Crystal  Symmetry  Method  Bulk modulus B [GPa]  experiment
C$_{2}$SiTi  P6$_{3}$mc, no. 186  PET-OMAD-S (machine-learned potential)  180  -
GeHfO$_{4}$  P2$_{1}$/c, no. 14  MACE-MPA-0 (machine-learned potential)  185  GeHfO4 (I41/a): bulk modulus 242 GPa (high-pressure angle-dispersive powder X-ray diffraction)
rock-salt AsZr  -  SevenNet-0 (machine-learned potential)  128  -
NbW  Pm$\bar{3}$m, no. 221  PBEsol  250  -